Calculated properties

Experimentally, HfO2 (P21/c) has a band gap of 5.7 eV (monoclinic). According to GLLB-SC, monoclinic hafnium oxide in P2_1/c has a calculated bandgap energy of 7.04 eV.

According to HISS, Ag1 Cd1 Y2 in P4/mmm (under biaxial strain of -2.4% in the (001) plane) has a calculated bandgap energy of 0.00 eV.

Experimentally, unstrained CuAlS2 (chalcopyrite, I-42d) has a band gap of 3.49 eV. According to DFT (PBEsol), copper aluminum disulfide in P6_3/mmc (-1.2% [11-20] uniaxial strain) has a calculated bandgap energy of 1.22 eV.

According to RS-DDH, Au1 Cs5 O2 Te1 in P4/mmm has a calculated bandgap energy of 3.20 eV.

At the hybrid DFT (HSE06) level, Al2 Cd3 Si2 Sr2 Zn1 in C2 shows a calculated bandgap energy of 0.00 eV.

According to hybrid DFT (HSE06), Hf2O in P-3m1 (on the lattice of Ti2O) has a calculated bandgap energy of 0.00 eV.

At the hybrid DFT (HSE06) level, K1 Na2 P1 in R3m shows a calculated bandgap energy of 0.62 eV.

At the DFT (r2SCAN) level, BSi2Sb in I-42d (on the lattice of BSi2As) shows a calculated bandgap energy of 0.00 eV.

At the DFT (r2SCAN) level, Ga4SeS3Te2 in Cm shows a calculated bandgap energy of 2.36 eV.

According to HSE06+D3(BJ), O2 S2 Sb4 Se1 Te1 in Cm (-2% [010] uniaxial strain) has a calculated bandgap energy of 1.11 eV.

According to DFT (PBEsol), Ca1 Li1 Sb1 in I4/mmm has a calculated bandgap energy of 0.00 eV.

According to DFT-LDA, Al1 Se4 Ta1 in P2/c has a calculated bandgap energy of 0.00 eV.

According to hybrid DFT (HSE06), Be2 Cd2 Hg1 Te5 in R3m has a calculated bandgap energy of 1.36 eV.

Measurements on PbO (phase not stated) at ambient pressure find a band gap of 1.9 eV (298 K). At the DD-r2SCANH+SOC level, PbO in Pnma (at 1 GPa) shows a calculated bandgap energy of 2.66 eV.

At the hybrid DFT (HSE06) level, Li1 Na1 O4 Se1 in I-4 shows a calculated bandgap energy of 6.18 eV.

At the DFT (r2SCAN) level, As2 B3 In1 Sb2 in Amm2 (under biaxial strain of -4.5% in the (001) plane) shows a calculated bandgap energy of 0.00 eV.

According to DD-RSH-CAM, As2 Au1 Cs4 Cu1 in C2/m has a calculated bandgap energy of 2.00 eV.

Experiment gives HfS2 (1T layered, P-3m1) a band gap of 2.0 eV. At the HSE06+D3(BJ) level, hafnium disulfide in R-3m shows a calculated bandgap energy of 1.77 eV.

At the hybrid DFT (HSE06) level, In2 N4 Sc1 Y1 in R3m shows a calculated bandgap energy of 2.19 eV.

According to hybrid DFT (HSE06), Cd1 Hg2 Te4 Zn1 in I-4 has a calculated bandgap energy of 0.82 eV.

At the hybrid DFT (HSE06) level, Be1 Cd3 Te4 in Cm shows a calculated bandgap energy of 1.86 eV.

Measurements on Co2Si (Pnma) find a band gap of 0 eV (metallic, no gap). According to DFT (PBEsol), dicobalt silicide in P-62m has a calculated bandgap energy of 0.00 eV.

According to DFT (PBEsol), C3 N1 Ti4 in Pm-3m has a calculated bandgap energy of 0.00 eV.

According to r2SCAN+SOC, Co2 Mg1 Nb1 in P4/mmm (lattice fixed to that of MgNbPt2) has a calculated bandgap energy of 0.00 eV.

According to hybrid DFT (HSE06), B19 WIr (under biaxial strain of -0.8% in the (001) plane) has a calculated bandgap energy of 0.00 eV.

Experimentally, N2 Sr1 Ti1 (P4/nmm) has a band gap of 1.63 eV (polycrystal, optical absorption edge). At the evGW0@r2SCAN level, N2 Sr1 Ti1 in P4/nmm shows a calculated bandgap energy of 2.28 eV.

According to PBEsol+D3, Cs2 H4 Mg1 in I4/mmm (+2.4% biaxial (100) strain at constant perpendicular cell length) has a calculated bandgap energy of 2.85 eV.

According to DFT-LDA, Y2In2S in R-3m has a calculated bandgap energy of 0.00 eV.

According to vdW-DF3-opt2, Ba2 Ga2 Nb1 O10 Ta1 in P-1 has a calculated bandgap energy of 3.16 eV.

According to hybrid DFT (HSE06), As1 Mg2 P1 Sr1 in P3m1 has a calculated bandgap energy of 2.00 eV.

According to SCAN, Al2 In1 N5 Sc2 in R-3m (under biaxial strain of -3.6% in the (0001) plane) has a calculated bandgap energy of 0.89 eV.

At the DFT (r2SCAN) level, Al1 N1 Sc3 in P6_3/mmc shows a calculated bandgap energy of 0.00 eV.